PW91 predicts that C54 TiSi2 has an average DOS within approximately ±0.2 eV of the Fermi level of 0.374 states/eV per atom.
PBE gives a 2D sheet of LaZrBr2 (both in-plane lattice constants changed by +1.2%) an average DOS within approximately ±0.2 eV of the Fermi level of 1.183 states/eV per atom, a strain-induced change in total energy of 1.902 meV atom⁻¹ and an average in-plane stress (tensile positive) of 0.814 N/m.
PBE predicts that orthorhombic PtPdSi2 (Pmc21) ((001) biaxial strain, ε = -1%) (remark: doubtful: the k-mesh, or the interpolation on it, may be too coarse) has an average DOS within approximately ±0.2 eV of the Fermi level of 0.253 states/eV per atom.
WC+SOC predicts that fcc Ti has an average DOS within approximately ±0.2 eV of the Fermi level of 1.725 states/eV per atom and an average electron speed at the Fermi level of 3.397 10⁵ m/s.
vdW-DF-cx gives TaWNbP3 (Cm) an average DOS within approximately ±0.2 eV of the Fermi level of 0.363 states/eV per atom.
rev-vdW-DF2 predicts that tetragonal Co4Al3Fe (P4/mmm) (biaxially strained by +3% in the (100) plane, cell otherwise fixed) has an average DOS within approximately ±0.2 eV of the Fermi level of 0.398 states/eV per atom, a spin polarization P close to the Fermi level of 43.19 % and a largest single-site spin moment (m_max) of 2.816 μ_B.
LDA gives Au2ClI (Amm2) an average DOS within approximately ±0.2 eV of the Fermi level of 0.158 states/eV per atom and an average electron speed at the Fermi level of 4.766 10⁵ m/s.
PBEsol gives CoPt (Pm-3m) an average DOS within approximately ±0.2 eV of the Fermi level of 1.697 states/eV per atom, an average electron speed at the Fermi level of 2.339 10⁵ m/s, a spin polarization P close to the Fermi level of -86.09 % and a largest single-site spin moment (m_max) of 1.945 μ_B. Measurements on CoPt (P4/mmm) find an ordered moment of 1.7 μB (powder, for Co, neutron diffraction).
PBEsol+D3(BJ) gives tetragonal Cs2AuPI6 (P4/mmm) (remark: doubtful: the k-mesh, or the interpolation on it, may be too coarse) an average DOS within approximately ±0.2 eV of the Fermi level of 0.165 states/eV per atom.
PBEsol predicts that cubic PbVSe3 (Pm-3m) (remark: not the ground state) has an average DOS within approximately ±0.2 eV of the Fermi level of 0.907 states/eV per atom and a spin polarization P close to the Fermi level of 60.65 %.
WC gives ZrMoN2 (R-3m) (+1.5% biaxial strain in the (0001) plane) an average DOS within approximately ±0.2 eV of the Fermi level of 0.575 states/eV per atom.
PBEsol gives monoclinic NbMo3N4 (P2/m) (-1.5% uniaxial strain parallel to [001]) an average DOS within approximately ±0.2 eV of the Fermi level of 0.462 states/eV per atom, a strain-induced change in total energy of 5.209 meV atom⁻¹ and an axial stress under uniaxial loading (tensile positive) of -11.13 GPa.
PBE gives monoclinic Fe5Ni2Pt (Pm) (P = 6 GPa) an average DOS within approximately ±0.2 eV of the Fermi level of 0.952 states/eV per atom, a spin polarization P close to the Fermi level of -57.43 % and a largest single-site spin moment (m_max) of 2.641 μ_B.
PBE predicts that cubic Mn3Ga (Pm-3n) (remark: not the ground state; doubtful) has an average DOS within approximately ±0.2 eV of the Fermi level of 1.412 states/eV per atom, a spin polarization P close to the Fermi level of 31.20 % and a largest single-site spin moment (m_max) of 0.372 μ_B. Measurements on Mn3Ga (I4/mmm) find an ordered moment of 2 μB (powder, for Mn, neutron diffraction).
LDA predicts that awaruite (Ni3Fe) has an average DOS within approximately ±0.2 eV of the Fermi level of 0.772 states/eV per atom, an average electron speed at the Fermi level of 3.073 10⁵ m/s, a spin polarization P close to the Fermi level of -59.95 % and a largest single-site spin moment (m_max) of 2.704 μ_B. When it is measured, the ordered moment is 2.99 μB (Cu3Au type, for Fe, ordered state).
vdW-DF-cx predicts that hexagonal SbVAs2F2 (P-6m2) ((0001) biaxial strain, ε = -4.5%) has an average DOS within approximately ±0.2 eV of the Fermi level of 0.438 states/eV per atom.
vdW-DF2 predicts that monoclinic Ca2Ag3Ga3 (Pm) has an average DOS within approximately ±0.2 eV of the Fermi level of 0.487 states/eV per atom.
LAK gives tetragonal Sr2FeNbO6 (P4/mmm) an average DOS within approximately ±0.2 eV of the Fermi level of 0.099 states/eV per atom, a spin polarization P close to the Fermi level of -36.17 % and a largest single-site spin moment (m_max) of 4.138 μ_B.
PBE predicts that HgZn2Sn (F-43m) has an average DOS within approximately ±0.2 eV of the Fermi level of 0.436 states/eV per atom and an average electron speed at the Fermi level of 10.80 10⁵ m/s.
PBEsol predicts that orthorhombic VTa3Si4 (Pmm2) (in the unit cell of HfTa3Si4) has an average DOS within approximately ±0.2 eV of the Fermi level of 0.464 states/eV per atom.
r²SCAN gives cubic Cu2AgSn (Fm-3m) (under +3% shear between [110] and [001]) an average DOS within approximately ±0.2 eV of the Fermi level of 0.207 states/eV per atom, an average electron speed at the Fermi level of 12.97 10⁵ m/s, a strain-induced change in total energy of 2.601 meV atom⁻¹ and a shear component of the stress tensor of 1.804 GPa.
LDA gives Cu4PdNiSn2 (Pmm2) (-3% biaxial strain in the (001) plane) an average DOS within approximately ±0.2 eV of the Fermi level of 0.376 states/eV per atom.
PBEsol gives hexagonal NbB2 (uniaxial strain ∥ [1-100]: +1.5%, transverse dimensions constant) an average DOS within approximately ±0.2 eV of the Fermi level of 0.333 states/eV per atom, an average electron speed at the Fermi level of 8.184 10⁵ m/s, a strain-induced change in total energy of 3.887 meV atom⁻¹ and an axial stress under uniaxial loading (tensile positive) of 8.907 GPa.
revPBE gives YHfC4 (Pmmm) (+1% biaxial strain in the (001) plane, other dimensions held) an average DOS within approximately ±0.2 eV of the Fermi level of 0.203 states/eV per atom.